DFT results

- hexagonal S2SnTa in P6_3/mmc: DFT (r2SCAN) average volume per atom 21.0 A^3/atom [observed: volume = 20.49 Å³/atom (diffraction)]
- tetragonal SiSe2 (silicon(IV) selenide) in I-42d: r²SCAN+rVV10 average volume per atom 25.6 A^3/atom [observed: SiSe2 (Ibam): volume = 28.25 Å³/atom (diffraction)]
- hexagonal NaBr (sodium bromide) in P6_3/mmc: DFT (r2SCAN) average volume per atom 32.1 A^3/atom [observed: NaBr (Fm-3m): volume = 26.65 Å³/atom (305 K, diffraction)]
- rocksalt lead polonide: optB86b-vdW average volume per atom 36.5 A^3/atom [observed: volume = 35.77 Å³/atom (diffraction)]
- zincblende beryllium telluride: r²SCAN+rVV10 average volume per atom 22.6 A^3/atom
- triclinic Al16Ba7MnO32 in P1: DFT (r2SCAN) average volume per atom 14.7 A^3/atom
- monoclinic CoGaLa4 in C2/c: r²SCAN+rVV10 average volume per atom 28.2 A^3/atom
- tetragonal Nb5W4 in I4/mmm: DFT (r2SCAN) average volume per atom 16.9 A^3/atom
- monoclinic B4Be2Zr3 in C2/m: DFT (r2SCAN) average volume per atom 11.2 A^3/atom
- B2 YZn in Pm-3m: DFT (PBEsol) average volume per atom 21.8 A^3/atom [observed: volume = 22.56 Å³/atom (diffraction)]
- orthorhombic AgPSe in Pnma: DFT (r2SCAN) average volume per atom 22.8 A^3/atom
- monoclinic AuCoTe4 in P2/m: DFT (r2SCAN) average volume per atom 26.3 A^3/atom
- monoclinic AlCo3Si5 in C2/c: DFT (r2SCAN) average volume per atom 12.9 A^3/atom
- CSeZr2 MAX phase in P6_3/mmc: DFT (r2SCAN) average volume per atom 16.5 A^3/atom
- orthorhombic Ga16Mo7O48S in Fmmm: r²SCANh average volume per atom 10.1 A^3/atom
- orthorhombic In2PdSr in Cmcm: r²SCAN+rVV10 average volume per atom 24.2 A^3/atom
- hexagonal B3Re7 in P6_3mc: DFT (r2SCAN) average volume per atom 11.9 A^3/atom
- orthorhombic GaY in Cmcm: DFT (PBEsol) average volume per atom 23.2 A^3/atom [observed: volume = 23.79 Å³/atom (diffraction)]
- monoclinic CrNi2Se4 in Cm: DFT (r2SCAN) average volume per atom 18.0 A^3/atom
- wurtzite-stannite Cu2MgS4Si: r²SCAN+rVV10 average volume per atom 18.4 A^3/atom [observed: volume = 18.83 Å³/atom (293 K, diffraction)]
- orthorhombic InLaS3 in Pnma: DFT (r2SCAN) average volume per atom 22.2 A^3/atom
- SrNi2Ge2 in I4/mmm: DFT (r2SCAN) average volume per atom 17.8 A^3/atom
- La2Sn2O7 in P-1: DFT (r2SCAN) average volume per atom 15.5 A^3/atom
- monoclinic Cu2S2SiTe2Zn in C2: DFT (r2SCAN) average volume per atom 22.1 A^3/atom